Calculated properties

Compound, Symmetry, Case, Method, Remark, Result, measured
LiAsO₃ (lithium metaarsenate), R3̄c, -, HSE06@PBE, -, theoretical lowest direct bandgap 4.258 eV, -
HgSrO₂, R3̄m, with the lattice vectors of BaHgO₂, PBEsol, -, εs 10.2, -
GaPt₅P, P4/mmm, -, PBEsol, -, theoretical density 17.16 g/cc; average nearest-neighbour interatomic distance 2.518 Å; unit-cell edge length a 3.899 Å; c-axis lattice parameter 6.848 Å; Ga-site bond length averaged over the 12 nearest neighbours 2.775 Å, "a = 3.9, c = 6.856 Å (tetragonal 1-5-1 layered structure, 300 K, synchrotron powder XRD)"
rock-salt barium sulfide, Fm3̄m, -0.5% (001) biaxial strain, GW (G₀W₀@PBE), -, theoretical electronic band gap 3.53 eV, "unstrained BaS (NaCl type, Fm-3m): band gap 3.81 eV (single crystal, 2 K, indirect, X conduction band to Γ valence band)"
AlTaWTi, F4̄3m, -, EAM (force field), -, longitudinal sound velocity vl (polycrystalline) 4.603 km s⁻¹; S-wave velocity of the polycrystalline material 2.150 km s⁻¹; ΘD (elastic) 276.9 K, -
zinc-blende ZnS, F4̄3m, -2% (001) biaxial strain, GW (G₀W₀@PBE), -, theoretical lowest direct bandgap 3.398 eV, "unstrained ZnS (sphalerite, F-43m): band gap 3.6 eV"
CaCN₂ (calcium cyanamide), R3̄m, with the lattice vectors of CdCN₂, LDA, without LO-TO splitting, highest optical phonon frequency at Γ 2179 cm-1, "unstrained CaCN2 (R-3m): highest zone-centre phonon 2031 cm⁻¹ (powder, IR absorption)"
chalcopyrite CuAlSe2, I-42d, -, PET-OMAD-S (machine-learned potential), -, Voigt–Reuss–Hill shear modulus 26.61 GPa; modulus of elasticity (Hill average) 70.87 GPa; c11 91.69 GPa; c12 58.42 GPa; c13 60.17 GPa; c33 91.29 GPa, -
Al₂RuLi, Fm3̄m, with the lattice vectors of LiRuGa₂, r2SCAN, -, density of electronic states g(E) within roughly 0.2 eV on either side of the Fermi level 0.364 states/eV per atom; average Fermi velocity 7.685 10⁵ m/s, -
L12 SnPt₃, Pm3̄m, under an applied pressure of 3 GPa, optB88-vdW, -, volume 16.9 A^3/atom, SnPt3 (Pm-3m) at ambient pressure: volume 16.00 Å³/atom (diffraction)
AlGa₂P₃, P3m1, -, PET-MAD-S 1.6 (machine-learned potential), -, volume 20.3 A^3/atom, -
AlSrSiH, P3m1, -, PBE+D3, -, volume 18.8 A^3/atom, -
Ge₂SiC, P4̄m2, -3% (001) biaxial strain, r2SCAN, -, volume 15.7 A^3/atom, -
antiperovskite potassium auride oxide, -, -, LDA, -, theoretical lowest direct bandgap 0.481 eV, -
zinc-blende ZnSe, F4̄3m, +2% (111) biaxial strain, PBEsol, -, bulk modulus 58 GPa, "unstrained ZnSe (zincblende, F-43m): bulk modulus 62 GPa (ultrasonic)"
ScBaGeH, P6̄m2, -, PET-OMAD-S (machine-learned potential), -, Voigt–Reuss–Hill shear modulus 28.29 GPa; modulus of elasticity (Hill average) 70.56 GPa; Hill-averaged Poisson ratio 0.247; longitudinal sound velocity vl (polycrystalline) 4.186 km s⁻¹; S-wave velocity of the polycrystalline material 2.426 km s⁻¹; ΘD (elastic) 285.6 K, -
NaLiBr2, P4/mmm, -, PET-OMAD-S (machine-learned potential), -, volume 23.2 A^3/atom, -
Ca3Ga3Sn2GeH3, R3, -, PBEsol, -, volume 18.7 A^3/atom, -
Nb₂HfN₃, I4/mmm, -, PET-OMat-S (machine-learned potential), -, volume 11.4 A^3/atom, -
NbTi₃C₄, Pm3̄m, -, PBEsol, -, formation energy -0.88 eV atom⁻¹, -
AlB2-type tantalum diboride, -, -, r2SCAN, -, basal-plane resistivity scaling figure of merit (ρ0λ) 5.807 10⁻¹⁶ Ω m²; (ρλ)_c 5.431 10⁻¹⁶ Ω m², -
Nb2MoRu, P4/mmm, -, r2SCAN, -, (ρλ)_avg over directions 15.23 10⁻¹⁶ Ω m²; basal-plane resistivity scaling figure of merit (ρ0λ) 15.07 10⁻¹⁶ Ω m²; (ρλ)_c 15.54 10⁻¹⁶ Ω m²; Hill-averaged Poisson ratio 0.318; longitudinal sound velocity vl (polycrystalline) 6.143 km s⁻¹; S-wave velocity of the polycrystalline material 3.173 km s⁻¹, -
fluorite-type CoSi2, Fm-3m, -3% uniaxial strain along [001], r2SCAN, -, electron-phonon resistivity at 300 K 9.0 μΩ cm, "unstrained CoSi2 (Fm-3m): resistivity 17.2 μΩ cm (single crystal, 298 K, high residual resistivity from defects)"
AlCuPt₂, P3m1, -, PET-OMat-S (machine-learned potential), -, Voigt–Reuss–Hill shear modulus 56.75 GPa; modulus of elasticity (Hill average) 153.5 GPa; c11 262.6 GPa; c12 135.0 GPa; c13 111.5 GPa; c33 316.9 GPa, -
ordered Ga₀.₂₅Al₀.₇₅N, I4̄2m, -1.5% (100) biaxial strain, SevenNet-0+D3(BJ) (machine-learned potential), -, E_strained − E_unstrained 3.618 meV per atom; ⟨σ∥⟩ (tension positive) -3.691 GPa, -
ordered ScAl₀.₅In₂.₅, I4/mmm, -, PET-OMAD-S (machine-learned potential), -, S-wave velocity of the polycrystalline material 2.104 km s⁻¹; ΘD (elastic) 253.9 K, -
cubic cesium potassium antimonide, -, under an applied pressure of 6 GPa, HSE06, -, theoretical electronic band gap 1.92 eV, "CsK2Sb (cubic, AlCu2Mn type, Fm-3m): band gap 1.0 eV (p-type)"
D022 TiAl3, I4/mmm, "+1.5% biaxial strain in the (001) plane, other dimensions held", EAM (force field), doubtful: it relaxed to a cell whose proportions differ from the given one's by over 8%, E_strained − E_unstrained 5.844 meV per atom; ⟨σ∥⟩ (tension positive) 3.553 GPa, -
NbW₄, R3̄m, -, PET-OMAD-S (machine-learned potential), without LO-TO splitting, highest optical phonon frequency at Γ 230 cm-1, -
ordered Ta₀.₅Nb₀.₅Mo, Cmm2, -, r2SCAN, -, density of electronic states g(E) within roughly 0.2 eV on either side of the Fermi level 0.659 states/eV per atom; average Fermi velocity 6.071 10⁵ m/s; Voigt–Reuss–Hill shear modulus 79.85 GPa; modulus of elasticity (Hill average) 214.3 GPa; directionally averaged bare plasma frequency 7.189 eV; (ρλ)_avg over directions 7.315 10⁻¹⁶ Ω m², -
B₄P₃N, P4̄3m, -, PBEsol, -, volume 10.0 A^3/atom, -
MoTiTa, P3m1, with the lattice vectors of TaWMo, PBE, -, density of electronic states g(E) within roughly 0.2 eV on either side of the Fermi level 1.137 states/eV per atom, -